DFT results

CaCdSb2 in Pnma / r²SCAN+rVV10 / formation energy from the elements -0.62 eV per atom
Hf2As4O13F2 in C2 / r²SCAN+rVV10 / formation energy from the elements -2.17 eV per atom
SrMoO3 in C2/m / r²SCAN+U / max. atomic moment 1.03 Bohr magnetons / magnetic polarization J 0.00 T / energy advantage of parallel spin alignment over the best alternative arrangement -104 meV per magnetic atom
SrLaNiO4 in I4mm / r²SCAN+U / density 6.37 g cm⁻³ / electronic DOS g(EF) 0.12 per eV per atom
ZnAuGaO3 in R3m / HSE06 / theoretical band gap 0.91 eV
SiO2 in Ima2 / r²SCAN0 / average volume per atom 15.4 Å^3/atom [observed: SiO2 (P3121): volume 12.62 Å³/atom (diffraction)]
RbAuTe in Pmma / HSE06 / theoretical Eg (direct) 1.60 eV
TiMn3P2 in Pmn21 / r²SCAN / average volume per atom 12.7 Å^3/atom
Ti4NiCd in P4/mmm / r²SCAN / formation energy from the elements -0.17 eV per atom
NaAg(NO2)2 in Fdd2, gap: HSE06, wavelength: 589, thickness: 500 / an independent-particle absorption spectrum (r²SCAN, shifted to HSE06's gap) / Abbe coefficient 21.2
NiMnF6 in R-3 / PBE / average volume per atom 12.1 Å^3/atom
Ba3Ir7Zn4In4 in Cmmm / r²SCAN / average volume per atom 20.4 Å^3/atom